Calculated properties

At the PET-OMat-S (machine-learned potential) level, cubic Rh3W (Pm-3m) shows a longitudinal speed of sound in a polycrystal of 5.766 km/s, a transverse speed of sound in a polycrystal of 3.223 km/s and an elastic Debye temperature of 439.3 K. At the HSE06 level, monoclinic Zn2HgCdTe2Se2 (Cm) shows a calculated band gap of 1.0 eV. As measured, HgTe (F-43m) has a volume of 33.85 Å³/atom (diffraction). According to PBEsol, cinnabar mercuric telluride has a volume of 30 Å³ per atom. At the PBEsol level, Cu3Au-type InNi3 shows a density of states within about 0.2 eV of the Fermi level of 1.027 states/eV per atom, a mean Fermi velocity of 2.312 10⁵ m/s, a spin polarisation near the Fermi level of -46.44 % and a largest spin moment on one atom of 0.243 μB. At the PET-OMat-S (machine-learned potential) level, Ag2InGaTe4 (I-4) (at 2 GPa) shows a volume of 32 Å³ per atom. According to PET-MAD-S 1.6 (machine-learned potential), AgInAt4 (I-4) (+1.6% biaxial strain in the (001) plane) has a volume of 43 Å³ per atom. At the r2SCAN level, rhombohedral Ga3BP4 (R3m) (-1% uniaxial strain along [0001]) (remark: doubtful) shows a mean electronic relative permittivity of 9.561 and a long-wavelength refractive index (mean over directions) of 3.092. At the TM level, hexagonal Zn3Ni2PtZr3 (P-62m) shows a density of states within about 0.2 eV of the Fermi level of 0.705 states/eV per atom.